ordered InSe₀.₅S₀.₅ [No. 8], under uniaxial strain of +1% in the [010] direction
functional: PBEsol on HSE06 bands + SOC
isotropic average of the electron mobility at T = 300 K: 163.2 cm² V⁻¹ s⁻¹
μe along the stress axis at 300 K: 123.8 cm² V⁻¹ s⁻¹
mean transverse electron mobility (⊥ to the loading axis, 300 K): 183.0 cm² V⁻¹ s⁻¹
hole mobility μh at 300 K (averaged over directions): 108.6 cm² V⁻¹ s⁻¹
hole mobility along the stress direction at 300 K: 102.1 cm² V⁻¹ s⁻¹
average μh normal to the stress axis at 300 K: 111.8 cm² V⁻¹ s⁻¹

GaAl3N4 [Pm]
functional: PBEsol on HSE06 bands + SOC
isotropic average of the electron mobility at T = 300 K: 849.9 cm² V⁻¹ s⁻¹
lab value: Al0.75Ga0.25N (alloy, P63mc): electron mobility 26 cm²/(V s) (film, doped, 5.6e+18 carriers per cm³, 295 K, Hall mobility, Hall effect)

rock-salt GaN, under uniaxial strain of +2% in the [001] direction
functional: PBEsol on HSE06 bands + SOC
isotropic average of the electron mobility at T = 300 K: 627.3 cm² V⁻¹ s⁻¹
μe along the stress axis at 300 K: 709.9 cm² V⁻¹ s⁻¹
mean transverse electron mobility (⊥ to the loading axis, 300 K): 586.0 cm² V⁻¹ s⁻¹
hole mobility μh at 300 K (averaged over directions): 79.19 cm² V⁻¹ s⁻¹
hole mobility along the stress direction at 300 K: 28.29 cm² V⁻¹ s⁻¹
average μh normal to the stress axis at 300 K: 104.6 cm² V⁻¹ s⁻¹
lab value: unstrained GaN (P63mc): electron mobility 900 cm²/(V s) (bulk), hole mobility 0.001 m²/(V s) (298 K, low field)

ordered Sc₀.₇₅In₀.₂₅N [No. 65], +3% isotropic strain within the (001) plane
functional: PBEsol on HSE06 bands + SOC
isotropic average of the electron mobility at T = 300 K: 288.6 cm² V⁻¹ s⁻¹
electron mobility (strain-plane average, 300 K): 231.7 cm² V⁻¹ s⁻¹
electron drift mobility at 300 K, perpendicular to the strain plane: 402.3 cm² V⁻¹ s⁻¹
hole mobility μh at 300 K (averaged over directions): 158.2 cm² V⁻¹ s⁻¹
hole mobility at 300 K averaged over directions in the strained plane: 82.69 cm² V⁻¹ s⁻¹
mobility of holes along the normal to the strained plane at T = 300 K: 309.2 cm² V⁻¹ s⁻¹

ordered MgS₀.₅Se₀.₅ [No. 115], under uniaxial strain of -2.4% in the [001] direction
functional: PBEsol on HSE06 bands + SOC
isotropic average of the electron mobility at T = 300 K: 231.6 cm² V⁻¹ s⁻¹
μe along the stress axis at 300 K: 236.1 cm² V⁻¹ s⁻¹
mean transverse electron mobility (⊥ to the loading axis, 300 K): 229.3 cm² V⁻¹ s⁻¹
hole mobility μh at 300 K (averaged over directions): 12.18 cm² V⁻¹ s⁻¹
hole mobility along the stress direction at 300 K: 10.41 cm² V⁻¹ s⁻¹
average μh normal to the stress axis at 300 K: 13.06 cm² V⁻¹ s⁻¹

ordered In₀.₂₅Ga₀.₂₅Al₀.₅N [No. 82], +1.5% isotropic strain within the (001) plane
functional: PBEsol on HSE06 bands + SOC
isotropic average of the electron mobility at T = 300 K: 812.7 cm² V⁻¹ s⁻¹
electron mobility (strain-plane average, 300 K): 850.4 cm² V⁻¹ s⁻¹
electron drift mobility at 300 K, perpendicular to the strain plane: 737.3 cm² V⁻¹ s⁻¹
hole mobility μh at 300 K (averaged over directions): 28.60 cm² V⁻¹ s⁻¹
hole mobility at 300 K averaged over directions in the strained plane: 26.27 cm² V⁻¹ s⁻¹
mobility of holes along the normal to the strained plane at T = 300 K: 33.27 cm² V⁻¹ s⁻¹

HfZrS4 [P2/m], -1.6% biaxial strain in the (001) plane
functional: PBEsol on HSE06 bands + SOC
isotropic average of the electron mobility at T = 300 K: 37.04 cm² V⁻¹ s⁻¹
electron mobility (strain-plane average, 300 K): 41.73 cm² V⁻¹ s⁻¹
electron drift mobility at 300 K, perpendicular to the strain plane: 27.66 cm² V⁻¹ s⁻¹
hole mobility μh at 300 K (averaged over directions): 31.11 cm² V⁻¹ s⁻¹
hole mobility at 300 K averaged over directions in the strained plane: 39.96 cm² V⁻¹ s⁻¹
mobility of holes along the normal to the strained plane at T = 300 K: 13.41 cm² V⁻¹ s⁻¹

MgO [Fm-3m], +3.6% biaxial strain in the (110) plane
functional: PBEsol on HSE06 bands + SOC
isotropic average of the electron mobility at T = 300 K: 246.4 cm² V⁻¹ s⁻¹
electron mobility (strain-plane average, 300 K): 248.7 cm² V⁻¹ s⁻¹
electron drift mobility at 300 K, perpendicular to the strain plane: 241.9 cm² V⁻¹ s⁻¹
lab value: unstrained MgO (rocksalt, Fm-3m): electron mobility 10 cm²/(V s) (300 K, Hall mobility)

β-TeO₃
functional: PBEsol on HSE06 bands + SOC
isotropic average of the electron mobility at T = 300 K: 100.4 cm² V⁻¹ s⁻¹
mobility of electrons within the basal plane at T = 300 K: 90.57 cm² V⁻¹ s⁻¹
μe along c at 300 K: 120.1 cm² V⁻¹ s⁻¹
electron mobility (strain-plane average, 300 K): 90.57 cm² V⁻¹ s⁻¹
electron drift mobility at 300 K, perpendicular to the strain plane: 120.1 cm² V⁻¹ s⁻¹

bromellite (BeO), under uniaxial strain of +3.6% in the [1-100] direction
functional: PBEsol on HSE06 bands + SOC
isotropic average of the electron mobility at T = 300 K: 438.1 cm² V⁻¹ s⁻¹
μe along the stress axis at 300 K: 459.2 cm² V⁻¹ s⁻¹
mean transverse electron mobility (⊥ to the loading axis, 300 K): 427.6 cm² V⁻¹ s⁻¹

ordered Mg₀.₂₅Zn₀.₇₅O [No. 38]
functional: PBEsol on HSE06 bands + SOC
isotropic average of the electron mobility at T = 300 K: 282.8 cm² V⁻¹ s⁻¹

SnS [No. 36], 2 GPa
functional: PBEsol on HSE06 bands + SOC
isotropic average of the electron mobility at T = 300 K: 213.1 cm² V⁻¹ s⁻¹
hole mobility μh at 300 K (averaged over directions): 298.6 cm² V⁻¹ s⁻¹
lab value: SnS (Pnma): electron mobility 8.3 cm²/(V s) (polycrystal, n-type, grain-boundary scattering present); SnS (orthorhombic, distorted NaCl, Pnma) at ambient pressure: hole mobility 90 cm²/(V s) (300 K)

Sn₂CGe [No. 122]
functional: PBEsol on HSE06 bands + SOC
isotropic average of the electron mobility at T = 300 K: 50120 cm² V⁻¹ s⁻¹
mobility of electrons within the basal plane at T = 300 K: 49770 cm² V⁻¹ s⁻¹
μe along c at 300 K: 50800 cm² V⁻¹ s⁻¹
hole mobility μh at 300 K (averaged over directions): 611.8 cm² V⁻¹ s⁻¹
basal-plane hole mobility at 300 K: 488.9 cm² V⁻¹ s⁻¹
hole mobility along the c axis at 300 K: 857.6 cm² V⁻¹ s⁻¹

NaPd₂H [No. 227]
functional: PBEsol on HSE06 bands + SOC
remark: doubtful
isotropic average of the electron mobility at T = 300 K: 130.9 cm² V⁻¹ s⁻¹

YScInN3 [Imm2]
functional: PBEsol on HSE06 bands + SOC
isotropic average of the electron mobility at T = 300 K: 218.6 cm² V⁻¹ s⁻¹
electron mobility (strain-plane average, 300 K): 153.7 cm² V⁻¹ s⁻¹
electron drift mobility at 300 K, perpendicular to the strain plane: 348.5 cm² V⁻¹ s⁻¹
hole mobility μh at 300 K (averaged over directions): 90.33 cm² V⁻¹ s⁻¹
hole mobility at 300 K averaged over directions in the strained plane: 63.44 cm² V⁻¹ s⁻¹
mobility of holes along the normal to the strained plane at T = 300 K: 144.1 cm² V⁻¹ s⁻¹

GeSi₅ [No. 119], under uniaxial strain of -1.6% in the [001] direction
functional: PBEsol on HSE06 bands + SOC
remark: doubtful
isotropic average of the electron mobility at T = 300 K: 2000 cm² V⁻¹ s⁻¹
μe along the stress axis at 300 K: 391.6 cm² V⁻¹ s⁻¹
mean transverse electron mobility (⊥ to the loading axis, 300 K): 2804 cm² V⁻¹ s⁻¹
hole mobility μh at 300 K (averaged over directions): 3968 cm² V⁻¹ s⁻¹
hole mobility along the stress direction at 300 K: 3967 cm² V⁻¹ s⁻¹
average μh normal to the stress axis at 300 K: 3969 cm² V⁻¹ s⁻¹

ordered Sc₀.₇₅Al₀.₂₅N [No. 65], -1% isotropic strain within the (001) plane
functional: PBEsol on HSE06 bands + SOC
isotropic average of the electron mobility at T = 300 K: 850.9 cm² V⁻¹ s⁻¹
electron mobility (strain-plane average, 300 K): 736.5 cm² V⁻¹ s⁻¹
electron drift mobility at 300 K, perpendicular to the strain plane: 1080 cm² V⁻¹ s⁻¹
hole mobility μh at 300 K (averaged over directions): 536.8 cm² V⁻¹ s⁻¹
hole mobility at 300 K averaged over directions in the strained plane: 575.9 cm² V⁻¹ s⁻¹
mobility of holes along the normal to the strained plane at T = 300 K: 458.6 cm² V⁻¹ s⁻¹

Ga₂S₃ [No. 44], -0.5% isotropic strain within the (001) plane
functional: PBEsol on HSE06 bands + SOC
isotropic average of the electron mobility at T = 300 K: 228.8 cm² V⁻¹ s⁻¹
electron mobility (strain-plane average, 300 K): 223.6 cm² V⁻¹ s⁻¹
electron drift mobility at 300 K, perpendicular to the strain plane: 239.3 cm² V⁻¹ s⁻¹
hole mobility μh at 300 K (averaged over directions): 13.59 cm² V⁻¹ s⁻¹
hole mobility at 300 K averaged over directions in the strained plane: 16.63 cm² V⁻¹ s⁻¹
mobility of holes along the normal to the strained plane at T = 300 K: 7.500 cm² V⁻¹ s⁻¹
lab value: unstrained Ga2S3 (β, hexagonal, P63mc): electron mobility 28 cm²/(V s)

tetragonal SiS₂
functional: PBEsol on HSE06 bands + SOC
isotropic average of the electron mobility at T = 300 K: 130.8 cm² V⁻¹ s⁻¹
mobility of electrons within the basal plane at T = 300 K: 119.2 cm² V⁻¹ s⁻¹
μe along c at 300 K: 154.1 cm² V⁻¹ s⁻¹
μe along the stress axis at 300 K: 119.2 cm² V⁻¹ s⁻¹
mean transverse electron mobility (⊥ to the loading axis, 300 K): 136.7 cm² V⁻¹ s⁻¹
hole mobility μh at 300 K (averaged over directions): 23.15 cm² V⁻¹ s⁻¹

ScGaAlN3 [Imm2], -2% biaxial strain in the (001) plane
functional: PBEsol on HSE06 bands + SOC
isotropic average of the electron mobility at T = 300 K: 204.0 cm² V⁻¹ s⁻¹
electron mobility (strain-plane average, 300 K): 143.4 cm² V⁻¹ s⁻¹
electron drift mobility at 300 K, perpendicular to the strain plane: 325.1 cm² V⁻¹ s⁻¹
hole mobility μh at 300 K (averaged over directions): 132.3 cm² V⁻¹ s⁻¹
hole mobility at 300 K averaged over directions in the strained plane: 152.5 cm² V⁻¹ s⁻¹
mobility of holes along the normal to the strained plane at T = 300 K: 91.92 cm² V⁻¹ s⁻¹

YScAl₂N₄ [No. 10], +1.2% isotropic strain within the (001) plane
functional: PBEsol on HSE06 bands + SOC
isotropic average of the electron mobility at T = 300 K: 312.1 cm² V⁻¹ s⁻¹
electron mobility (strain-plane average, 300 K): 312.9 cm² V⁻¹ s⁻¹
electron drift mobility at 300 K, perpendicular to the strain plane: 310.5 cm² V⁻¹ s⁻¹
hole mobility μh at 300 K (averaged over directions): 211.8 cm² V⁻¹ s⁻¹
hole mobility at 300 K averaged over directions in the strained plane: 215.4 cm² V⁻¹ s⁻¹
mobility of holes along the normal to the strained plane at T = 300 K: 204.4 cm² V⁻¹ s⁻¹

ZnSiN₂ [No. 160], 10 GPa
functional: PBEsol on HSE06 bands + SOC
isotropic average of the electron mobility at T = 300 K: 314.3 cm² V⁻¹ s⁻¹
mobility of electrons within the basal plane at T = 300 K: 352.7 cm² V⁻¹ s⁻¹
μe along c at 300 K: 237.4 cm² V⁻¹ s⁻¹

cubic Ca2Sn [Fm-3m], +1% uniaxial strain along [001]
functional: PBEsol on HSE06 bands + SOC
isotropic average of the electron mobility at T = 300 K: 137.0 cm² V⁻¹ s⁻¹
μe along the stress axis at 300 K: 130.1 cm² V⁻¹ s⁻¹
mean transverse electron mobility (⊥ to the loading axis, 300 K): 140.5 cm² V⁻¹ s⁻¹
hole mobility μh at 300 K (averaged over directions): 11.60 cm² V⁻¹ s⁻¹
hole mobility along the stress direction at 300 K: 8.294 cm² V⁻¹ s⁻¹
average μh normal to the stress axis at 300 K: 13.26 cm² V⁻¹ s⁻¹

AlBNAs [No. 160], -1% isotropic strain within the (11-20) plane
functional: PBEsol on HSE06 bands + SOC
isotropic average of the electron mobility at T = 300 K: 422.8 cm² V⁻¹ s⁻¹
electron mobility (strain-plane average, 300 K): 435.6 cm² V⁻¹ s⁻¹
electron drift mobility at 300 K, perpendicular to the strain plane: 397.4 cm² V⁻¹ s⁻¹

Y2ScInN4 [R3m]
functional: PBEsol on HSE06 bands + SOC
isotropic average of the electron mobility at T = 300 K: 229.1 cm² V⁻¹ s⁻¹
mobility of electrons within the basal plane at T = 300 K: 247.7 cm² V⁻¹ s⁻¹
μe along c at 300 K: 192.0 cm² V⁻¹ s⁻¹
hole mobility μh at 300 K (averaged over directions): 119.6 cm² V⁻¹ s⁻¹
basal-plane hole mobility at 300 K: 115.0 cm² V⁻¹ s⁻¹
hole mobility along the c axis at 300 K: 128.8 cm² V⁻¹ s⁻¹

NiAs-type MgSe
functional: PBEsol on HSE06 bands + SOC
isotropic average of the electron mobility at T = 300 K: 125.1 cm² V⁻¹ s⁻¹
mobility of electrons within the basal plane at T = 300 K: 114.4 cm² V⁻¹ s⁻¹
μe along c at 300 K: 146.5 cm² V⁻¹ s⁻¹
electron mobility (strain-plane average, 300 K): 114.4 cm² V⁻¹ s⁻¹
electron drift mobility at 300 K, perpendicular to the strain plane: 146.5 cm² V⁻¹ s⁻¹
hole mobility μh at 300 K (averaged over directions): 19.73 cm² V⁻¹ s⁻¹

ZnAlPS [No. 160]
functional: PBEsol on HSE06 bands + SOC
remark: doubtful
isotropic average of the electron mobility at T = 300 K: 199.6 cm² V⁻¹ s⁻¹
mobility of electrons within the basal plane at T = 300 K: 202.8 cm² V⁻¹ s⁻¹
μe along c at 300 K: 193.2 cm² V⁻¹ s⁻¹
electron mobility (strain-plane average, 300 K): 198.0 cm² V⁻¹ s⁻¹
electron drift mobility at 300 K, perpendicular to the strain plane: 202.8 cm² V⁻¹ s⁻¹
hole mobility μh at 300 K (averaged over directions): 67.19 cm² V⁻¹ s⁻¹

LiCaSb [P4/nmm]
functional: PBEsol on HSE06 bands + SOC
isotropic average of the electron mobility at T = 300 K: 59.66 cm² V⁻¹ s⁻¹
mobility of electrons within the basal plane at T = 300 K: 75.95 cm² V⁻¹ s⁻¹
μe along c at 300 K: 27.09 cm² V⁻¹ s⁻¹
hole mobility μh at 300 K (averaged over directions): 148.4 cm² V⁻¹ s⁻¹
basal-plane hole mobility at 300 K: 193.1 cm² V⁻¹ s⁻¹
hole mobility along the c axis at 300 K: 59.02 cm² V⁻¹ s⁻¹

RbNaTe [P4/nmm]
functional: PBEsol on HSE06 bands + SOC
isotropic average of the electron mobility at T = 300 K: 96.39 cm² V⁻¹ s⁻¹
mobility of electrons within the basal plane at T = 300 K: 95.64 cm² V⁻¹ s⁻¹
μe along c at 300 K: 97.87 cm² V⁻¹ s⁻¹

InAl₂N₃ [No. 164], under uniaxial strain of +1.6% in the [11-20] direction
functional: PBEsol on HSE06 bands + SOC
isotropic average of the electron mobility at T = 300 K: 454.4 cm² V⁻¹ s⁻¹
μe along the stress axis at 300 K: 485.9 cm² V⁻¹ s⁻¹
mean transverse electron mobility (⊥ to the loading axis, 300 K): 438.6 cm² V⁻¹ s⁻¹
hole mobility μh at 300 K (averaged over directions): 66.73 cm² V⁻¹ s⁻¹
hole mobility along the stress direction at 300 K: 19.69 cm² V⁻¹ s⁻¹
average μh normal to the stress axis at 300 K: 90.25 cm² V⁻¹ s⁻¹

LiTiRuSb [F-43m]
functional: PBEsol on HSE06 bands + SOC
isotropic average of the electron mobility at T = 300 K: 31.13 cm² V⁻¹ s⁻¹
hole mobility μh at 300 K (averaged over directions): 59.31 cm² V⁻¹ s⁻¹

ordered In₀.₅Al₀.₅As₀.₅Sb₀.₅ [No. 25], 0.5 GPa
functional: PBEsol on HSE06 bands + SOC
isotropic average of the electron mobility at T = 300 K: 3310 cm² V⁻¹ s⁻¹
hole mobility μh at 300 K (averaged over directions): 673.6 cm² V⁻¹ s⁻¹